{"compound": "Li4SSe", "space_group": "R-3m", "system": "(11-20) surface, 8.3 Å film", "method": "DFT (LDA)", "E_vac − E_CBM [eV]": 2.32}
{"compound": "cubic Mg₂Sn(111) slab", "system": "15.7 Å thick", "method": "DFT-PBE", "E_vac − E_CBM [eV]": 3.19}
{"compound": "CsCl-type CsI(110) slab", "space_group": "Pm3̄m, no. 221", "system": "15.9 Å thick", "experiment": "CsI (Pm-3m): electron affinity 0.1 eV", "method": "PBE+D3(BJ)", "E_vac − E_CBM [eV]": 1.41}
{"compound": "ferroelectric LiNbO₃(112̄0) slab", "system": "10.3 Å thick", "experiment": "LiNbO3 (R3c): electron affinity 1.5 eV", "method": "DFT-PBEsol", "E_vac − E_CBM [eV]": 3.87}
{"compound": "orthorhombic MgSiN₂(010) slab", "space_group": "Pna2₁, no. 33", "system": "6.5 Å thick", "method": "DFT-PBE", "E_vac − E_CBM [eV]": 2.78}
{"compound": "vacancy-ordered double perovskite Rb₂TeCl₆(111) slab", "system": "12.2 Å thick", "method": "DFT-PBE", "E_vac − E_CBM [eV]": 3.54}
{"compound": "Li4BaN2", "space_group": "I41/amd", "system": "(110) surface, 6.8 Å film", "method": "DFT-PBE", "E_vac − E_CBM [eV]": 1.76}
{"compound": "MgLa₂TiO₆(010) slab", "space_group": "P2₁/c, no. 14", "system": "5.6 Å thick", "method": "DFT-PBEsol", "E_vac − E_CBM [eV]": 1.93}
{"compound": "TiS₃", "space_group": "P2₁/m, no. 11", "system": "two-dimensional structure, 3 monolayers", "method": "r2SCAN+D3(BJ)", "E_vac − E_CBM [eV]": 5.08}
{"compound": "InGaSSe", "space_group": "R3m, no. 160", "system": "two-dimensional structure, 2 monolayers", "method": "DFT (LDA)", "remark": "doubtful", "E_vac − E_CBM [eV]": 4.60}
{"compound": "CuPt-ordered In₀.₅Ga₀.₅As(112̄0) slab", "system": "8.3 Å thick", "method": "revTPSS", "E_vac − E_CBM [eV]": 3.88}
{"compound": "W2Te3S", "system": "sheet", "method": "DFT-HSE06", "remark": "doubtful: the step to a band edge, which was taken from another method's bands, may not hold here", "E_vac − E_CBM [eV]": 4.65}
{"compound": "SnGeSe4", "space_group": "C2/m", "system": "sheet, 1 layer", "method": "PBE+D3(BJ)", "E_vac − E_CBM [eV]": 5.48}
{"compound": "In₂Sb₂Te₅Se", "system": "two-dimensional structure", "method": "DFT-HSE06", "remark": "doubtful", "E_vac − E_CBM [eV]": 4.82}
{"compound": "beta-Ga₂O₃(100) slab", "space_group": "C2/m, no. 12", "system": "11.9 Å thick", "experiment": "electron affinity 4 eV (single crystal, (100) face, photoemission spectroscopy)", "method": "HSE06@PBE", "E_vac − E_CBM [eV]": 4.44}
{"compound": "AgAlSSe(010) slab", "space_group": "Cc, no. 9", "system": "8.2 Å thick", "method": "DFT-PBEsol", "E_vac − E_CBM [eV]": 3.98}